Calculated properties

monoclinic InGa2Sb3 in Cm, no. 8 was studied in PET-MAD-S 1.6+D3(BJ) (machine-learned potential), where its Hill-averaged shear modulus GH equals 26.53 GPa and its E_VRH equals 67.08 GPa. Within PET-OMat-S (machine-learned potential), trigonal Fe3CoNi2 in P3m1, no. 156 is found to have a Hill-averaged shear modulus GH of 96.95 GPa, an E_VRH of 191.8 GPa, a single-crystal elastic constant C11 of 201.8 GPa, a single-crystal elastic constant C12 of 4.57 GPa, a single-crystal elastic constant C13 of -21.23 GPa and a single-crystal elastic constant C33 of 235.2 GPa. Within SevenNet-0 (machine-learned potential), NiCuAl2 in P3m1 is found to have a Hill-averaged shear modulus GH of 36.42 GPa, an E_VRH of 100.6 GPa, a single-crystal elastic constant C11 of 186.2 GPa, a single-crystal elastic constant C12 of 121.0 GPa, a single-crystal elastic constant C13 of 104.1 GPa and a single-crystal elastic constant C33 of 233.7 GPa. cuprite (Cu2O) was studied in DFT (PBEsol), where its Hill-averaged shear modulus GH equals 2.51 GPa, its E_VRH equals 7.49 GPa, its single-crystal elastic constant C11 equals 147.6 GPa, its single-crystal elastic constant C12 equals 130.2 GPa and its single-crystal elastic constant C44 equals 0.71 GPa. In experiments on Cu2O (Pn-3m), the shear modulus is 10.3 GPa (Cu2O type, 293 K, Hill average from single-crystal elastic constants, ultrasonic pulse), the Young's modulus is 30.12 GPa (cuprite, 293 K), the C11 is 116.5 GPa (pulse-echo), the C12 is 100.3 GPa (pulse-echo) and the C44 is 13.6 GPa (cuprite, 293 K). Within PET-OMAD-S (machine-learned potential), orthorhombic La2Sc3N5 in Immm, no. 71 is found to have a Hill-averaged shear modulus GH of 83.19 GPa and an E_VRH of 208.9 GPa. Within CHGNet 0.3.0 (machine-learned potential), cubic diamond (C) is found to have a Hill-averaged shear modulus GH of 245.5 GPa, an E_VRH of 585.8 GPa, a single-crystal elastic constant C11 of 554.4 GPa, a single-crystal elastic constant C12 of 199.4 GPa, a single-crystal elastic constant C44 of 305.2 GPa and an isotropic Poisson ratio (VRH) of 0.193. In experiments on C (Fd-3m), the shear modulus is 535.7 GPa (diamond, isotropic polycrystal average), the Young's modulus is 1000 GPa (diamond), the C11 is 1076 GPa (diamond, single crystal, 298 K, adiabatic), the C12 is 125.3 GPa (diamond, single crystal, GHz-ultrasonic interferometry), the C44 is 576 GPa (diamond, single crystal, 298 K, adiabatic) and the Poisson's ratio is 0.07 (diamond, CVD). Within SevenNet-0+D3(BJ) (machine-learned potential), cubic HgTe in F-43m, no. 216 is found to have a Hill-averaged shear modulus GH of 6.50 GPa, an E_VRH of 18.47 GPa, a single-crystal elastic constant C11 of 43.94 GPa, a single-crystal elastic constant C12 of 37.15 GPa, a single-crystal elastic constant C44 of 10.01 GPa and an isotropic Poisson ratio (VRH) of 0.422. Experimentally, it has a shear modulus of 14.7 GPa, a Young's modulus of 39.4 GPa (290 K, Hill average from single-crystal stiffnesses), a C11 of 53.6 GPa (cubic), a C12 of 38.1 GPa (zincblende, 290 K), a C44 of 21.23 GPa (single crystal, 298 K) and a Poisson's ratio of 0.344 (isotropic average of measured elastic constants). hexagonal Mo3SnS8 in P-6m2, no. 187 was studied in PBE+D3(BJ), where its Hill-averaged shear modulus GH equals 32.46 GPa, its E_VRH equals 81.67 GPa, its single-crystal elastic constant C11 equals 198.1 GPa, its single-crystal elastic constant C12 equals 57.61 GPa, its single-crystal elastic constant C13 equals 11.45 GPa and its single-crystal elastic constant C33 equals 57.19 GPa.